## CuCsF$_6$ (R$\bar{3}$, #148)
DD-RSH-CAM results
remark: doubtful: the cell may not be fully relaxed
computed lowest direct bandgap: 6.167 eV

## Bi-IV, -2% strain applied along the [010] axis
HSEsol results
density of states within about 0.2 eV of the Fermi energy: 0.476 states/eV per atom
uniaxial normal stress (compression negative): -1.104 GPa

## AuNiZr$_2$ (Pmc2$_1$, #26)
GGA-PBEsol results
ΔE$_f$: -0.49 eV/atom

## Mn$_5$B$_2$Ga (I4/mcm, #140)
r²SCAN results
remark: doubtful: it includes the strain energy of another functional's geometry
ΔE$_f$: -0.18 eV/atom

## HfSi (P63/mmc)
GGA-PBEsol results
bulk modulus: 95 GPa

## Ti$_4$Pb$_2$O$_9$F$_2$ (C2/m, #12), under biaxial strain of -1% in the (010) plane
PBE0 results
computed VBM–CBM gap: 4.46 eV
expt.: unstrained Ti4Pb2O9F2 (C2/m): band gap 3.0 eV (powder, UV-visible diffuse reflectance)

## PdCaO$_3$ (P6$_3$/mmc, #194), under 8 GPa
r²SCAN results
computed VBM–CBM gap: 1.53 eV

## Cd3Zn8 (C2/m)
HSE06 results
density of states within about 0.4 eV of the Fermi energy: 0.263 states/eV per atom

## In$_3$YLa$_2$S$_6$ (C2/m, #12)
r²SCAN results
transverse elastic wave velocity in the polycrystal: 2.122 km s⁻¹
θ$_D$^el: 232.5 K

## Ag$_3$NiCo$_2$ (P3m1, #156)
MACE-MPA-0 (machine-learned potential) results
bulk modulus: 123 GPa

## Sc2CS (P-4m2)
PET-OMat-S (machine-learned potential) results
ΔE$_f$: -0.95 eV/atom

## OsRb$_3$S$_4$ (I4/mmm, #139)
LDA results
remark: doubtful: it includes the strain energy of another functional's geometry
ΔE$_f$: -0.76 eV/atom

## Cd$_4$STe$_3$ (P$\bar{4}$3m, #215)
GGA-PBEsol results
conduction-band effective mass: 0.05 m0

## SnGe$_2$O$_6$ (P$\bar{3}$1m, #162)
rigid-ion Morse (force field) results
bulk modulus: 238 GPa

## wurtzite HgS
PBE0 results
computed VBM–CBM gap: 1.07 eV
expt.: HgS (phase not stated): band gap 2.0 eV (pigment vermilion)

## BaAl2ZrO6 (P4/mmm)
LAK results
average volume per atom: 10.7 A^3/atom

## Al$_6$NbTi (Cmmm, #65)
HSE06 results
density of states within about 0.4 eV of the Fermi energy: 0.256 states/eV per atom

## C$_{15}$H$_{10}$O$_2$ (P$\bar{1}$, #2), under 4.5 GPa
PET-OMAD-S+D3(BJ) (machine-learned potential) results
average volume per atom: 7.4 A^3/atom
expt.: C15H10O2 (P-1) at ambient pressure: volume 9.78 Å³/atom (296 K, diffraction)

## CuAl2-type Sn$_2$Fe, under biaxial strain of -1.6% in the (001) plane
GGA-PBEsol results
computed VBM–CBM gap: 0.00 eV

## CdCaBaAs$_2$ (Cmc2$_1$, #36)
BLYP results
conduction-band effective mass: 0.12 m0

## AuNCO (Pm, #6), with the lattice vectors of AgNCO
GW (G0W0 from HSE06) results
computed VBM–CBM gap: 1.42 eV

## TlY$_2$RbSe$_4$ (P$\bar{6}$m2, #187)
LAK results
direction-averaged hole mass m$_h$ (harmonic mean): 0.905 m0

## CH$_7$N$_7$O$_4$ (Pc, #7), under biaxial strain of -1% in the (001) plane
rVV10 results
strain-induced change in total energy: 0.098 meV atom⁻¹
avg. in-plane stress (+ = tension): -0.141 GPa

## AuSrO$_2$ (P4/mmm, #123)
GGA-PBEsol results
average volume per atom: 14.8 A^3/atom